Computed values

Crystal, Functional, Atomic volume [Å³/atom], lab value
tetragonal zirconium dioxide, DFT (PBE), 11.5, volume = 11.16 Å³/atom (diffraction)